Crystal; Symmetry; Case; Method; Average volume per atom [Å3/atom]; measured
BaCo2SnN2; P1; -; r²SCAN; 18.2; -
LaIrO3; Pnma; -; HSE; 12.6; -
Cu5TeS4; P-3m1; -; r²SCAN+rVV10; 17.9; -
K1 Na1 Nd1 O5 Ta1; P4/nmm; -; r²SCANh; 15.0; -
bismuth zirconium oxide (Bi₂ZrO₆); P312; -; r²SCAN; 14.6; -
zirconium osmium iridium antimonide (Zr₂OsIrSb); P3m1; -; r²SCAN; 19.9; -
tungsten molybdenum nitride (W₂MoN₅); Pc; -; r²SCAN; 11.2; -
Ga2O3; I4/m; -; r²SCAN; 13.9; Ga2O3 (C2/m): volume 10.44 Å³/atom (273 K, diffraction)
actinium silver scandium oxide (AcAg₃Sc₂O₆); P6₃/mcm; -; r²SCAN; 16.0; -
Sb2 Sn1 Te1; R3̄m; -; r²SCAN+rVV10; 32.0; -
Sb1 Se2; C2/m; -; r²SCAN+rVV10; 29.0; -
lithium oxide (Li₃O₂); P6₃/mmc; -; r²SCAN; 9.3; -
cobalt aluminum sulfide (Co₂Al₂S₅); R3m; -; r²SCAN+rVV10; 17.0; -
Bi1 C3 Pd5; Cm; -; r²SCAN; 14.2; -
Sn8W8Se41; P1; no spin; r²SCAN+rVV10; 24.6; -
Al1 O6 Sr1 Ti1 Y1; P2₁; -; r²SCAN; 11.1; -
copper zirconium oxide (Cu₂Zr₂O₅); P1̄; -; r²SCAN; 12.5; -
beryllium gallium telluride (BeGa₂Te₂); P3m1; -; r²SCAN+rVV10; 25.6; -
lanthanum iron telluride (La₂FeTe₄); Immm; -; r²SCAN+rVV10; 29.2; -
Si1 Te3; P2₁/c; -; r²SCAN+rVV10; 34.3; -
Co-Zn-Al compound Co₃ZnAl₂; P4/mmm; -; GGA-PBEsol; 11.2; -
ZnSi2O5; P21; -; r²SCAN; 13.2; -
cesium barium telluride (Cs₂Ba₂Te₃); I4/mmm; -; r²SCAN; 56.9; -
Ni-Pt compound NiPt; P6₃/mmc; -; r²SCAN; 13.3; -